First-principles data

- GaTlO$_2$ in R32, #155: r2SCAN+rVV10 shear modulus of elasticity 24 GPa, Young's modulus 66 GPa
- SnBaRb$_2$Te$_4$ in P2$_1$2$_1$2$_1$, #19: r2SCAN+rVV10 shear modulus of elasticity 8 GPa, Young's modulus 21 GPa
- Hf$_3$MgS$_6$ in C2/m, #12: r2SCAN+rVV10 shear modulus of elasticity 43 GPa, Young's modulus 105 GPa
- HfMgH$_4$ in R-3m, #166: DFT-PBEsol shear modulus of elasticity 60 GPa, Young's modulus 150 GPa
- KPb2Mg2V3O12 in I41/acd: r2SCAN+U shear modulus of elasticity 48 GPa, Young's modulus 125 GPa
- Cu3ZnMnS5 in R3m: DFT-r2SCAN shear modulus of elasticity 21 GPa, Young's modulus 59 GPa
- tetragonal pentamolybdenum trisilicide in I4/mcm, #140: DFT-r2SCAN shear modulus of elasticity 132 GPa, Young's modulus 337 GPa; vs experiment: shear modulus = 126 GPa (single crystal, average of single-crystal elastic constants), Young's modulus = 323 GPa (single crystal, average of single-crystal elastic constants)
- Li$_5$Si$_2$B$_{12}$ in P-1, #2: DFT-r2SCAN shear modulus of elasticity 63 GPa, Young's modulus 156 GPa
- Ti$_3$Ba$_3$H$_2$O$_7$ in P4/mmm, #123: DFT-r2SCAN shear modulus of elasticity 90 GPa, Young's modulus 221 GPa
- Mo$_4$TaTiSc$_4$C$_{10}$ in P-3m1, #164: DFT-r2SCAN shear modulus of elasticity 165 GPa, Young's modulus 408 GPa
- MgY$_3$C in Pm-3m, #221: DFT-r2SCAN shear modulus of elasticity 51 GPa, Young's modulus 122 GPa
- NiZnP$_2$O$_7$ in P2$_1$/c, #14: r2SCAN+U shear modulus of elasticity 62 GPa, Young's modulus 160 GPa
- α-tungsten monoboride in I4$_1$/amd, #141: DFT-r2SCAN shear modulus of elasticity 221 GPa, Young's modulus 551 GPa; vs experiment: WB (β, orthorhombic Bf CrB-type, Cmcm): Young's modulus = 608 GPa
- Hf3VB8 in P6/mmm: DFT (LDA) shear modulus of elasticity 260 GPa, Young's modulus 597 GPa
- BiSrK in Pnma, #62: r2SCAN+rVV10 shear modulus of elasticity 10 GPa, Young's modulus 26 GPa
- Sn$_{16}$AuBa$_2$ in Fd-3m, #227: DFT-r2SCAN shear modulus of elasticity 16 GPa, Young's modulus 43 GPa
- ZrGeTe in P4/nmm, #129: DFT-r2SCAN shear modulus of elasticity 34 GPa, Young's modulus 80 GPa
- kesterite-type copper zinc silicon selenide: DFT-r2SCAN shear modulus of elasticity 32 GPa, Young's modulus 83 GPa
- Be$_3$ZnSe$_4$ in P6$_3$mc, #186: r2SCAN+rVV10 shear modulus of elasticity 47 GPa, Young's modulus 117 GPa
- TeS$_2$O$_8$ in P-1, #2: r2SCAN+rVV10 shear modulus of elasticity 20 GPa, Young's modulus 46 GPa
- WCs$_3$SbTe$_3$ in Pnma, #62: r2SCAN+rVV10 shear modulus of elasticity 5 GPa, Young's modulus 14 GPa
- Cu2O in Pn-3m: r2SCAN+U shear modulus of elasticity 5 GPa, Young's modulus 15 GPa; vs experiment: shear modulus = 10.35 GPa (cuprite), Young's modulus = 30.12 GPa
- SnHgBa in P6$_3$/mmc, #194: DFT-r2SCAN shear modulus of elasticity 25 GPa, Young's modulus 60 GPa
- Pt$_8$Si$_3$B in Cm, #8: DFT-r2SCAN shear modulus of elasticity 64 GPa, Young's modulus 177 GPa
- MgCaSi$_4$ in Immm, #71: DFT-r2SCAN shear modulus of elasticity 34 GPa, Young's modulus 85 GPa
- α-MnS in Fm-3m: r2SCAN+rVV10 shear modulus of elasticity 49 GPa, Young's modulus 124 GPa
- RhSn3 in Cmce: DFT-r2SCAN shear modulus of elasticity 49 GPa, Young's modulus 125 GPa
- W$_2$Hf$_2$Ba$_5$O$_{15}$ in P-3m1, #164: DFT-r2SCAN shear modulus of elasticity 70 GPa, Young's modulus 178 GPa
- AuNaKSb in Pmmn, #59: r2SCAN+rVV10 shear modulus of elasticity 11 GPa, Young's modulus 29 GPa
- NbAgCs$_2$Te$_4$ in Fddd, #70: DFT-r2SCAN shear modulus of elasticity 6 GPa, Young's modulus 15 GPa
- AgSbO$_3$ (silver metaantimonate) in Fd-3m, #227: DFT-r2SCAN shear modulus of elasticity 75 GPa, Young's modulus 192 GPa
- NbIrRbO$_6$ in Cm, #8: DFT-r2SCAN shear modulus of elasticity 59 GPa, Young's modulus 148 GPa